{"compound": "SrNiSi3", "space_group": "I4mm", "method": "r2SCAN", "shear modulus [GPa]": 64, "Young's modulus [GPa]": 157}
{"compound": "Li2Mg3Si2", "space_group": "R3m", "method": "r2SCAN", "shear modulus [GPa]": 44, "Young's modulus [GPa]": 103}
{"compound": "VPd3", "space_group": "Pm-3m", "method": "r2SCAN", "shear modulus [GPa]": 87, "Young's modulus [GPa]": 227, "experiment": "VPd3 (I4/mmm): shear modulus = 75.5 GPa (ultrasonic sound velocities at 10 MHz)"}
{"compound": "CuAl5S8", "space_group": "F-43m", "method": "r2SCAN", "shear modulus [GPa]": 51, "Young's modulus [GPa]": 130}
{"compound": "triclinic Hg₁₆Cd₁₅TcO₁₆Se₁₆", "space_group": "P1", "method": "r2SCAN", "shear modulus [GPa]": 13, "Young's modulus [GPa]": 35}
{"compound": "monoclinic Y₅Pd₂", "space_group": "C2/c", "method": "r2SCAN", "shear modulus [GPa]": 13, "Young's modulus [GPa]": 36}
{"compound": "monoclinic Pb₇ZrSn₈Te₁₆", "space_group": "C2/m", "method": "r2SCAN+rVV10", "shear modulus [GPa]": 13, "Young's modulus [GPa]": 37}
{"compound": "monoclinic PtSe₄", "space_group": "P2₁/c", "method": "r2SCAN+rVV10", "shear modulus [GPa]": 20, "Young's modulus [GPa]": 51}
{"compound": "Ba3Nb4O12", "space_group": "P4/mmm", "method": "r2SCAN", "shear modulus [GPa]": 105, "Young's modulus [GPa]": 266}
{"compound": "trigonal Sc₂MoO₆", "space_group": "P321", "method": "r2SCAN+U", "shear modulus [GPa]": 71, "Young's modulus [GPa]": 187}
{"compound": "tetragonal KInTe₂", "space_group": "I4/mcm", "method": "r2SCAN+rVV10", "shear modulus [GPa]": 13.7, "Young's modulus [GPa]": 34}
{"compound": "BaCu2BiSb", "space_group": "P4/nmm", "method": "r2SCAN+rVV10", "shear modulus [GPa]": 29, "Young's modulus [GPa]": 74}
{"compound": "C49 zirconium disilicide", "method": "r2SCAN", "shear modulus [GPa]": 101, "Young's modulus [GPa]": 241, "experiment": "Young's modulus = 234.8 GPa (ceramic, 293 K, hot pressed, grain size 20-30 um)"}
{"compound": "rhombohedral Zr₂CN", "space_group": "R3̄m", "method": "r2SCAN", "shear modulus [GPa]": 180, "Young's modulus [GPa]": 435}
{"compound": "cubic Na₃SbTe₃", "space_group": "P2₁3", "method": "r2SCAN+rVV10", "shear modulus [GPa]": 10, "Young's modulus [GPa]": 25}
{"compound": "HfVO4", "space_group": "C2/m", "method": "r2SCAN+U", "shear modulus [GPa]": 53, "Young's modulus [GPa]": 143}